DFT results

r²SCAN predicts that Se replacing S in cubic titanium(IV) sulfide (3.12% Se substitution) has a unit-cell edge length a of 9.822 Å, a mean dopant-site bond length (CN = 3) of 2.556 Å and a relative change in volume per atom of 0.279 %.

GGA-PBEsol gives Cl replacing O (3-fold site) in Ni₅O₈ in No. 166 (1 of 16 replaced) (remark: doubtful) a unit-cell edge length a of 5.695 Å, a cell parameter along the c axis of 14.07 Å, a mean dopant-site bond length (CN = 3) of 2.287 Å and a relative change in volume per atom of 1.996 %.

r²SCAN predicts that IrCaB in No. 12 has a unit-cell edge length a of 6.975 Å, a length of lattice vector b of 8.902 Å and a cell parameter along the c axis of 6.934 Å.

HSE predicts that Cl replacing S (site 1 of 4) in InYGeS₄ in No. 4 (1 of 16 replaced) has a unit-cell edge length a of 6.587 Å, a length of lattice vector b of 6.736 Å, a cell parameter along the c axis of 8.759 Å, a ⟨dNN⟩ at the dopant site of 2.720 Å and a relative change in volume per atom of 1.922 %.

GGA-PBEsol gives Co replacing Pt in cubic Laves phase Pt₂Eu (1 of 16 replaced) a unit-cell edge length a of 7.634 Å, a mean dopant-site bond length (CN = 6) of 2.599 Å and a relative change in volume per atom of -1.263 %.

r²SCAN gives Al₂Au₃Sr₃ in No. 11 a unit-cell edge length a of 4.597 Å, a length of lattice vector b of 15.22 Å and a cell parameter along the c axis of 6.324 Å.

r²SCAN predicts that P replacing C in In₂V₄CN in No. 164 (1 of 4 replaced) has a unit-cell edge length a of 3.098 Å, a cell parameter along the c axis of 13.20 Å, a mean dopant-site bond length (CN = 6) of 2.237 Å and a relative change in volume per atom of 4.460 %.

HSE predicts that Re substituting for In in orthorhombic LaInO3 in Pnma (25% Re) has a unit-cell edge length a of 5.987 Å, a length of lattice vector b of 8.105 Å, a cell parameter along the c axis of 5.647 Å, a mean dopant-site bond length (CN = 6) of 2.102 Å and a relative change in volume per atom of -2.120 %.

r²SCAN predicts that Ti replacing Zr in CoZr₂ in No. 140 (1 of 16 replaced) has a unit-cell edge length a of 6.274 Å, a cell parameter along the c axis of 5.531 Å, a mean dopant-site bond length (CN = 15) of 3.117 Å and a relative change in volume per atom of -1.288 %.

r²SCAN gives Ga₄CuRh₃ in No. 12 a unit-cell edge length a of 5.712 Å, a length of lattice vector b of 5.709 Å and a cell parameter along the c axis of 7.259 Å.

r²SCAN predicts that AgTaF₆ (silver hexafluorotantalate) in No. 132 has a unit-cell edge length a of 5.005 Å and a cell parameter along the c axis of 9.334 Å. When it is measured, a = 4.995 Å (single crystal, single-crystal X-ray diffraction).

r²SCAN gives Pb replacing Zr in NbZrHf₂N₄ in No. 187 (1 of 4 replaced) a unit-cell edge length a of 3.128 Å, a cell parameter along the c axis of 11.10 Å, a mean dopant-site bond length (CN = 6) of 2.480 Å and a relative change in volume per atom of 2.545 %.

r²SCAN gives PtIr₂ in No. 164 a unit-cell edge length a of 2.743 Å, a cell parameter along the c axis of 6.707 Å, a mass density of 22.02 g/cc, a mean NN distance of 2.690 Å and a minimum atomic pair distance r_min of 2.663 Å.

r²SCAN gives Cd3Hg3Zn2Se8 in Cmm2 a unit-cell edge length a of 8.530 Å, a length of lattice vector b of 8.534 Å and a cell parameter along the c axis of 12.06 Å.

r²SCAN gives P replacing Si (next to 2 Ge and 2 Si) in Sn₅Ge₃Si₄ in No. 6 (1 of 8 replaced) a unit-cell edge length a of 7.311 Å, a length of lattice vector b of 4.251 Å, a cell parameter along the c axis of 10.24 Å, a mean dopant-site bond length (CN = 4) of 2.459 Å and a relative change in volume per atom of 0.155 %.

HSE gives Si replacing Mg in rocksalt magnesium selenide in No. 225 (1 of 27 replaced) a unit-cell edge length a of 5.458 Å, a mean dopant-site bond length (CN = 6) of 2.729 Å and a relative change in volume per atom of 0.112 %.

r²SCAN predicts that Hf4TaN4 in I4/m has a unit-cell edge length a of 7.023 Å, a cell parameter along the c axis of 4.561 Å, a mass density of 14.04 g/cc, a mean NN distance of 2.216 Å and a minimum atomic pair distance r_min of 2.215 Å.

r²SCAN predicts that HfV8Mo3 in P3m1 has a unit-cell edge length a of 5.012 Å and a cell parameter along the c axis of 8.055 Å.

r²SCAN gives Ge replacing Ni (site 2 of 2) in ScSbNi₂O₆ in No. 146 (1 of 8 replaced) a unit-cell edge length a of 5.214 Å, a cell parameter along the c axis of 14.09 Å, a mean dopant-site bond length (CN = 6) of 2.267 Å and a relative change in volume per atom of 2.177 %.

r²SCAN gives Si replacing In in InSc₄C₂S in No. 187 (1 of 4 replaced) a unit-cell edge length a of 3.396 Å, a cell parameter along the c axis of 13.45 Å, a mean dopant-site bond length (CN = 12) of 3.307 Å and a relative change in volume per atom of -1.420 %.

r²SCAN gives Y2IrPd3Ga4 in P-4m2 a unit-cell edge length a of 4.181 Å and a cell parameter along the c axis of 10.38 Å.

r²SCAN gives ScHf2Si2 in P4/mbm a unit-cell edge length a of 7.020 Å, a cell parameter along the c axis of 3.697 Å, a mass density of 8.350 g/cc, a mean NN distance of 2.642 Å and a minimum atomic pair distance r_min of 2.464 Å.

r²SCAN+rVV10 predicts that Ta2Mo2S3Se5 in P3m1 has a unit-cell edge length a of 3.332 Å and a cell parameter along the c axis of 25.51 Å.

r²SCAN predicts that Nb substituting for Ti (site 2 of 2) in Ti4GaC2Se in P-6m2 (1 in 16) has a unit-cell edge length a of 3.174 Å, a cell parameter along the c axis of 12.46 Å, a mean dopant-site bond length (CN = 3) of 2.171 Å and a relative change in volume per atom of 0.304 %.